gold(II) sulfate (AuSO<sub>4</sub>) in P-1, #2, absolute temperature 300 K
functional: r²SCAN+rVV10
κ<sub>ph</sub>: 2.6 W/mK
phonon thermal conductivity of the isotopically pure crystal: 2.6 W/mK
κ<sub>ph</sub> with boundary scattering for 100 nm grains: 2.1 W/mK
phonon thermal diffusivity D<sub>ph</sub>: 1.3 mm²/s
heat-capacity-weighted anharmonic phonon linewidth as a percentage of frequency: 2.2

Sm<sub>2</sub>CoS<sub>2</sub>O<sub>14</sub>Te<sub>2</sub> in P-1, #2, absolute temperature 300 K
functional: r²SCAN+U
κ<sub>ph</sub>: 2.3 W/mK
phonon thermal conductivity of the isotopically pure crystal: 2.3 W/mK
κ<sub>ph</sub> with boundary scattering for 100 nm grains: 1.8 W/mK
phonon thermal diffusivity D<sub>ph</sub>: 1.1 mm²/s
heat-capacity-weighted anharmonic phonon linewidth as a percentage of frequency: 2.3

aluminate sodalite Al<sub>6</sub>Cd<sub>4</sub>O<sub>12</sub>S, absolute temperature 300 K
functional: r²SCAN
κ<sub>ph</sub>: 8.9 W/mK
phonon thermal conductivity of the isotopically pure crystal: 9.0 W/mK
κ<sub>ph</sub> with boundary scattering for 100 nm grains: 3.9 W/mK
phonon thermal diffusivity D<sub>ph</sub>: 4.5 mm²/s
heat-capacity-weighted anharmonic phonon linewidth as a percentage of frequency: 1.2

potassium beryllium phosphate (KBePO<sub>4</sub>) in Pna2<sub>1</sub>, #33, absolute temperature 300 K
functional: r²SCAN
κ<sub>ph</sub>: 1.8 W/mK
phonon thermal conductivity of the isotopically pure crystal: 1.8 W/mK
κ<sub>ph</sub> with boundary scattering for 100 nm grains: 1.6 W/mK
phonon thermal diffusivity D<sub>ph</sub>: 0.84 mm²/s
heat-capacity-weighted anharmonic phonon linewidth as a percentage of frequency: 3.4

yttrium cyanamide (Y<sub>2</sub>(CN<sub>2</sub>)<sub>3</sub>) in R-3c, #167, absolute temperature 300 K
functional: r²SCAN
lattice thermal conductivity along the a axis: 4.3 W/mK
lattice thermal conductivity κ<sub>l</sub> in the b direction: 4.3 W/mK
lattice part of the thermal conductivity along c: 6.3 W/mK

alpha-SrCN2 in Pnma, at 300 K
functional: r²SCAN
κ<sub>ph</sub>: 6.8 W/mK
phonon thermal conductivity of the isotopically pure crystal: 6.8 W/mK
κ<sub>ph</sub> with boundary scattering for 100 nm grains: 4.7 W/mK
phonon thermal diffusivity D<sub>ph</sub>: 3.9 mm²/s
heat-capacity-weighted anharmonic phonon linewidth as a percentage of frequency: 1.5

Ba3SrZn2W2O12 in R3m, at 300 K
functional: r²SCAN
lattice thermal conductivity along the a axis: 1.9 W/mK
lattice thermal conductivity κ<sub>l</sub> in the b direction: 1.9 W/mK
lattice part of the thermal conductivity along c: 1.9 W/mK

Na2Li2B2O5 in Cmcm, at 300 K
functional: r²SCAN
lattice thermal conductivity along the a axis: 4.9 W/mK

Dy2O3 in Ia-3, at 600 K
functional: r²SCAN
κ<sub>ph</sub>: 6.2 W/mK
phonon thermal conductivity of the isotopically pure crystal: 6.2 W/mK
κ<sub>ph</sub> with boundary scattering for 100 nm grains: 3.9 W/mK
phonon thermal diffusivity D<sub>ph</sub>: 2.4 mm²/s
isochoric heat capacity Cv: 2.63 MJ/(m³ K)
heat-capacity-weighted anharmonic phonon linewidth as a percentage of frequency: 3.0

strontium sulphate (SrSO<sub>4</sub>) in P6<sub>4</sub>22, #181, absolute temperature 600 K
functional: r²SCAN
lattice part of the thermal conductivity along c: 2.5 W/mK

iron(II) orthosilicate (Fe<sub>2</sub>SiO<sub>4</sub>) in R-3, #148, absolute temperature 300 K
functional: r²SCAN+U
lattice thermal conductivity along the a axis: 9.5 W/mK
lattice thermal conductivity κ<sub>l</sub> in the b direction: 9.5 W/mK
lattice part of the thermal conductivity along c: 9.8 W/mK
experimental value: Fe2SiO4 (Pnma): thermal conductivity = 3.5 W/(m K) (296 K), thermal conductivity = 3 W/(m K) (polycrystal, 94% dense, 295 K, quoted from Takeda et al.)

CaMnP4O12 in C2/c, at a temperature of 300 K
functional: r²SCAN+U
lattice thermal conductivity along the a axis: 1.1 W/mK
lattice thermal conductivity κ<sub>l</sub> in the b direction: 1.4 W/mK
lattice part of the thermal conductivity along c: 1.2 W/mK